Computed values

RbNiCl3 [P63/mmc]
functional: r2SCAN+U
volume: 25.1 Å³ per atom
experiment: volume 24.74 Å³/atom (diffraction)

ordered BaSr1.5Ca0.5MgSi2O8 [Pm], holes
functional: r2SCAN + SOC
highest power factor over relaxation time (300 K): 17 ×10¹⁰ W/(m K² s)
highest power factor over relaxation time (600 K): 25 ×10¹⁰ W/(m K² s)
highest power factor over relaxation time (900 K): 27 ×10¹⁰ W/(m K² s)